Simulation summary

At the DFT-PBE level, CaNiBN (space group P4/nmm) shows a calculated VBM–CBM gap of 0.00 eV.
Measurements on FeSe2 (Pnnm) find a bulk modulus of 121.6 GPa (marcasite-type orthorhombic, single crystal, 300 K, single-crystal X-ray microdiffraction in diamond anvil cell). At the PET-OMAD-S (machine-learned potential) level, ferroselite (FeSe<sub>2</sub>) shows a bulk modulus B<sub>0</sub> of 127 GPa.
At the DFT-PBEsol level, MoSi2-type Ti2Pd (space group I4/mmm) (-0.75% biaxial strain in the (001) plane) shows a strain perpendicular to the (001) plane of 1.041 %.
According to DFT-PBEsol, SrAg<sub>2</sub>Si<sub>2</sub> (space group I4/mmm) has a bulk modulus B<sub>0</sub> of 84 GPa.
At the DFT-PBEsol level, ZrAg<sub>2</sub>Zn (space group Fm-3m) (on the lattice of ZrCu2Zn) shows an electronic DOS in a window of about ±0.2 eV centered on the Fermi energy of 0.293 states/eV per atom and an average Fermi velocity of 6.345 10⁵ m/s.
In experiments on unstrained PbSe (cubic, Fm-3m), the band gap is 0.28 eV (298 K). According to GW (G0W0@PBE), rock-salt PbSe (-2% uniaxial strain along [001]) has a calculated VBM–CBM gap of 0.52 eV.
According to DFT-PBEsol, VSb<sub>2</sub> (space group I4/mcm) has an electronic DOS in a window of about ±0.2 eV centered on the Fermi energy of 0.835 states/eV per atom, an isotropically averaged Drude plasma energy of 3.231 eV, a bare in-plane plasma frequency ω<sub>p</sub>,ab of 3.033 eV, a Drude ħω_p (c-axis component) of 3.594 eV, a ⟨ρλ⟩ (orientational average) of 14.98 10⁻¹⁶ Ω m² and a product of resistivity and electron mean free path in the ab plane of 17.32 10⁻¹⁶ Ω m².
According to PET-OMat-S (machine-learned potential), ZrNb2C (space group P63/mmc) has a ΔE<sub>f</sub> of -0.30 eV per atom.